crystal	symmetry	case	functional	result	lab value
wolframite-type nickel tungstate	-	-	r2SCAN+U	lowest optical phonon frequency 99 cm^-1	-
magnesium aluminate	Fd$\bar{3}$m	temperature: 300	Boltzmann equation in PET-OMat, on a structure that the potential relaxed and DFT didn't	fractional contribution of the wave-like channel to κ$_{ph}$ at T = 300 K from the BTE using a machine-learning potential (MLP) 3.79 %; proportion of heat-carrying phonon scattering due to 4-phonon interactions at 300 K (Peierls-Boltzmann equation, machine-learning force field) 2.8 %; MFP below which phonons contribute 50% of κ$_{lat}$ at 300 K (ML potential, BTE) 62.1 nm; lattice thermal conductivity along the a axis at 300 K from the Boltzmann transport equation with a machine learning interatomic potential 29.14 W/m-K; MLIP-based phonon thermal conductivity in the b direction at 300 K from Boltzmann transport theory 29.14 W/m-K; lattice thermal conductivity along the c axis at 300 K (BTE, MLIP) 29.14 W/m-K	thermal conductivity = 15.1 W/(m K) (spinel, ceramic), thermal conductivity = 14.6 W/(m K) (spinel, 298 K)
Fe$_6$Ni$_5$Rh	Cmmm	-	r²SCAN	net spin moment 1.79 μ_B/atom	-
La$_6$O$_{12}$W	R$\bar{3}$	-	r2SCANh	ε$_∞$ 4.16; min ω$_{opt}$(Γ) 86 cm^-1; maximum phonon frequency ω$_{max}$ at Γ (with NAC) 775 cm^-1	-
Ba$_3$CrO$_6$	Cmc2$_1$	-	r²SCAN	calculated density 4.60 g/cc; energy relative to the most stable decomposition products 18 meV per atom; cohesive energy of the solid 5.28 eV per atom	-
thenardite (Na2SO4)	Fddd	-	r²SCAN	maximum zone-center phonon frequency without the nonanalytic correction 1159 cm^-1; strongest IR line intensity at 770–1250 cm⁻¹ normalized to the sum over the entire spectrum 26 %; integrated intensity of the strongest infrared band in the 770–1250 cm⁻¹ region 712 km/mol per formula unit; volume-normalized sum of IR mode intensities from 770 to 1250 cm⁻¹ 23.61 km/mol per Å³; frequency of the strongest IR mode between 770 and 1250 cm⁻¹ 1127 cm^-1	highest zone-centre phonon = 1154 cm⁻¹ (thenardite, Raman spectroscopy)
Li$_2$O$_6$Ti$_3$	Fddd	-	GGA-PBEsol	E$_f$ -2.84 eV per atom	-
Cu2BeGeTe4	I-42m	-	r2SCAN+rVV10	K$_0$ 59 GPa	-
AlCHfTa	P6$_3$mc	spin-orbit: if heavy	the bands' velocities (r2SCAN, with PBEsol's spin-orbit correction)	ħω_p (r2SCAN, incl. any SOC correction) 3.87 eV	-
MgO$_2$Zn	Pmc2$_1$	-	HSE	computed direct gap E$_g$^dir 3.84 eV; calculated density 4.26 g/cc; energy relative to the most stable decomposition products 40 meV per atom	MgO2Zn (alloy, P63mc): band gap = 4.5 eV (film)
ScSe	P63/mmc	-	phonons alone in r2SCAN, at 300 K	electronic mean free path ℓ at T = 300 K from r²SCAN, with any spin–orbit coupling correction included 5.1 nm; intrinsic (phonon-limited) resistivity ρ$_e$-ph at T = 300 K (r²SCAN plus SOC correction, if any) 34.33 micro-ohm cm	-
aluminum oxyfluoride	Pnma	(101) slab	r2SCAN+rVV10	surface energy per unit area 1.22 J/m2	-
As$_2$F$_2$OSr$_2$Ti$_2$	I4/mmm	(118) slab	r²SCAN	surface energy per unit area 0.94 J/m2	-
strontium pyroniobate	Cmc2$_1$	-	G0W0 from r2SCAN, with spin-orbit coupling where it matters, at 300 K	G0W0 electron density-of-states effective mass 1.48 m_e	-
Bi$_4$I$_2$O$_5$	P2$_1$/c	(100) slab	r2SCAN+rVV10	surface energy per unit area 0.30 J/m2	-
MoW	Cmmm	-	r²SCAN	ratio of the two largest principal plasma energies (smaller/larger) 0.99; integrated solar absorptance A$_{sol}$ of an optically flat surface 36 %; luminous transmittance in daylight (200 nm film) 0.00 %; −Re(ε)/Im(ε) at a wavelength of 555 nm 0.00; reflectance R at λ = 555 nm 58 %; ΔR between polarizations at 555 nm 0 points	-